YAgSeTe in C2/m | r²SCAN | volume 27.3 Å³/atom
Ca$_3$AlO in Pm$\bar{3}$m | GAM | formation energy -0.85 eV/atom
W3ReS4Se4 in Pmm2, Te substituting for Se (site 2 of 2), 1 in 8 | HISS | net spin moment of the cell 1.556 μB | largest spin moment on one atom 0.635 μB
Mn$_2$FePdCoNi in I4mm | GGA-PBEsol | density of states within about 0.4 eV of the Fermi level 0.883 states/eV per atom | spin polarisation near the Fermi level -8.71 % | largest spin moment on one atom 3.494 μB | energy of mixing from Mn2FePdNi2 and Mn2FePdCo2 in the P4mm structure 4.787 meV/atom
CaTlTeI, Br$_{I}$ in a sheet, 1/9 substitution | HISS (remark: doubtful) | electron affinity 3.50 eV
ordered GaAs$_{0.8}$Sb$_{0.2}$ in I$\bar{4}$, Cd$_{Ga}$ (next to 4 As), 1/20 substitution | PET-MAD-S 1.6 (machine-learned potential) | substitution energy 0.66 eV
TiCuSb in I4/mmm, Cu$_{i}^{0}$, relative to the pure elements, supercell of 30 atoms | GGA-PBEsol | formation energy 1.39 eV
ZrSn$_3$Te$_4$S$_4$ in P2/m | HSE06+D3(BJ) | density of states within about 0.4 eV of the Fermi level 0.154 states/eV per atom
Ba$_2$Pt$_3$ZnSi$_4$ in P$\bar{4}$m2, Zn$_{Pt}^{0}$ (5-fold site), relative to the pure elements, supercell of 30 atoms | r²SCAN | formation energy 1.64 eV
Pt$_{12}$InSn$_3$ in P4/mmm | BEEF-vdW | density of states within about 0.4 eV of the Fermi level 0.439 states/eV per atom
Ca5MnP4 in Cm | GGA-PBEsol (remark: not the ground state) | largest spin moment on one atom 3.832 μB
InSn in P-6m2, (11-20) surface, 4.9 Å film | HSE | calculated band gap 0.00 eV; vs observed: bulk InSn (phase not stated): band gap 0 eV (a metal, no gap)
WMn2 in Fd-3m, Fe substituting for Mn, 1 in 16 | r²SCAN | lattice constant a 6.625 Å | mean distance from the doped site to its 6 nearest neighbours 2.355 Å | change in volume per atom -0.203 %
V$_2$Mo$_3$Cr$_4$(10$\bar{1}$0) in P$\bar{3}$m1, film thickness 7.3 Å | DFT-LDA | density of states within about 0.2 eV of the Fermi level 1.031 states/eV per atom
CrIr$_2$ in P$\bar{6}$2m | PET-OMat-S (machine-learned potential) | lowest optical phonon at the zone centre (negative if imaginary) 90.97 cm⁻¹
SrCa2Zn2Ga2 in R-3m, (11-20) surface, 9.0 Å film | DFT-LDA | density of states within about 0.2 eV of the Fermi level 0.402 states/eV per atom
orthorhombic Pb3SSeTe in Imm2, In substituting for Pb (site 3 of 3), 16.7% In | HLE16 | calculated widest gap near the Fermi level 0.458 eV | calculated gap between filled and empty levels 0.000 eV
ZrO$_2$(001) in C2/m, film thickness 13.0 Å | GGA-PBEsol | ionization energy 8.04 eV
SrGd$_2$O$_4$ in Fd$\bar{3}$m, Y$_{Sr}$, 1/4 substitution | r²SCAN (remark: doubtful) | net spin moment of the cell 56.89 μB | largest spin moment on one atom 6.789 μB
Ru$_4$Ir in P$\bar{6}$m2, Pd$_{Ru}$ (site 1 of 5), 12.5% Pd-doped | vdW-DF-cx | density of states within about 0.4 eV of the Fermi level 0.917 states/eV per atom
BaRh2GaAs in I4mm, (100) surface, 8.4 Å film | r2SCAN+SOC | work function 3.80 eV
BaPt$_2$GeBi in P2$_1$/m | MS-PBEl | density of states within about 0.2 eV of the Fermi level 0.379 states/eV per atom
rhombohedral β-CuCNS | HISS | calculated widest gap near the Fermi level 4.064 eV | calculated gap between filled and empty levels 4.064 eV; vs observed: band gap 3.6 eV (beta, hexagonal (rhombohedral), powder, UV-visible absorption)
L12 AgCu$_3$(111) in Pm$\bar{3}$m, film thickness 8.6 Å | HSE | work function 4.50 eV
MgTi$_3$C in Pm$\bar{3}$m, In$_{Mg}$, 1/8 substitution | HSE | substitution energy -1.39 eV
Ge$_{10}$SiC in Cm, V$_{Ge}^{0}$ (site 2 of 10), relative to the pure elements, supercell of 36 atoms | PET-MAD-S 1.6 (machine-learned potential) | formation energy 2.54 eV
Mo$_2$CuAl$_9$ in P312, V$_{Al}^{0}$ (site 3 of 4), 36-atom host supercell | r2SCAN+SOC | density of states within about 0.4 eV of the Fermi level 0.492 states/eV per atom
ordered Cs$_{0.5}$Li$_{0.5}$Cl in P4/nmm, Se$_{Cl}$ (6-fold site), 1/16 substitution | GGA-PBEsol | substitution energy 3.47 eV
Ga$_5$AlN$_5$P in Cm, P$_{N}^{0}$ (site 5 of 5), relative to the pure elements, supercell of 36 atoms | HSE (remark: doubtful: it includes the strain energy of another functional's geometry) | formation energy 2.15 eV
Pb$_7$S$_6$Te in R$\bar{3}$m | GGA-PBEsol | elastic constant C13 44.63 GPa | elastic constant C33 81.48 GPa | elastic constant C44 49.65 GPa | Poisson's ratio (Hill average) 0.266
La2YNi2B2N3 in I4/mmm, (100) surface, 7.3 Å film | vdW-DF2 (remark: doubtful: it includes the strain energy of another functional's geometry) | surface energy 1.28 J/m2
Au4AgSn, (010) film, about 13 Å thick (on the ordered crystal's own axes) | TASK (remark: doubtful) | density of states within about 0.2 eV of the Fermi level 0.222 states/eV per atom